Calculated properties

According to optB88-vdW, ordered RbGeBr1.5I1.5 (No. 8) has a computed band gap of 0.59 eV.
According to HSE06@PBE, Ba2STe (R-3m) (+0.75% biaxial strain in the (0001) plane) has a computed band gap of 2.35 eV.
According to LDA, ordered Sr0.5Ca0.5ZrO3 (No. 121) (uniaxial [001] strain of -1%) has a computed smallest direct gap of 3.714 eV.
At the PET-OMAD-S (machine-learned potential) level, rock-salt PbSe (Fm-3m) shows a volume of 28.4 Å³ per atom. As measured, PbSe (Fm-3m) has a volume of 28.67 Å³/atom (298 K, diffraction).
At the SevenNet-l3i5+D3(BJ) (machine-learned potential) level, YSc5In2N8 (No. 160) shows a formation energy of -1.51 eV per atom.
At the PBE0 level, perovskite-type rubidium niobate (No. 38) shows a computed smallest direct gap of 5.102 eV.
According to PBEsol, a 2D form of PbHgBr4 has a mean distance to the nearest neighbour of 2.858 Å, a height between the outermost atoms of 3.326 Å, a lattice constant a of 4.176 Å, a lattice constant b of 7.340 Å and a mean distance from the Pb site to its 6 nearest neighbours of 3.014 Å.
At the LDA (VWN) level, ordered Sc0.5In0.5N (No. 166) shows a hole mass (harmonic mean over directions) of 0.400 m_e.
At the r2SCAN+rVV10 level, ZrWO5 (No. 5) (ordered, space group C2) shows a formation energy of -2.86 eV per atom.
At the r2SCAN level, CdZrO3 (Pm-3m) shows a volume of 13.8 Å³ per atom.
According to PET-OMat-S (machine-learned potential), Fe3CdSn (No. 160) (+1.5% biaxial strain in (0001), no Poisson relaxation) has an energy relative to the unstrained cell of 4.870 meV/atom and a mean in-plane stress, positive in tension of 3.127 GPa.
At the PBE level, DyFe6Si6 (No. 191) shows a lattice constant a of 4.929 Å and a lattice constant c of 7.823 Å.
According to PBE, a 2D form of TaMoS4 (same cell size and shape as TaMoSe4) has a work function of 6.04 eV.
At the PET-MAD-S 1.6 (machine-learned potential) level, ScHf5 (No. 189) shows a volume of 22.7 Å³ per atom.
At the PBE0@PBE level, W2S3Se (Cm) (at 3 GPa) shows a computed smallest direct gap of 2.617 eV.
At the PBE level, a 2D form of W2MoS3Se3 (in-plane εxx = εyy = +1%) (remark: doubtful) shows an ionization energy of 5.37 eV.